Within HSE06, Ba2Sr(PO4)2 (space group R-3m, no. 166) is found to have a calculated smallest direct band-gap energy Eg,dir of 7.20 eV. Within r2SCAN, Co8Ni23Cu (space group P4/mmm, no. 123) is found to have a ΔHf of 0.03 eV per atom. Within r2SCAN, the (121) surface of neodymium orthoferrite (NdFeO3) is found to have a surface energy σ of 1.22 J m⁻². Ti4NbSiSb2 (space group I4/mcm, no. 140) was studied in r2SCAN, where its volume per atom equals 17.5 Å³ per atom. ordered ZnTe0.8S0.2 (space group I-4, no. 82) was studied in HSE06, where its calculated bandgap equals 2.37 eV. Sb2TeSe2 (space group R3m, no. 160) was studied in HSE06, where its calculated smallest direct band-gap energy Eg,dir equals 0.65 eV. BeTe (space group F-43m) was studied in HSE06, where its calculated smallest direct band-gap energy Eg,dir equals 4.49 eV and its calculated Eg^SOC equals 2.40 eV. Experiment gives it a smallest direct gap of 4.1 eV (298 K) and a band gap of 2.7 eV (zincblende). the NiRuGa2 (101) surface (space group P4/mmm, no. 123) (no spin) was studied in r2SCAN, where its surface energy σ equals 1.71 J m⁻².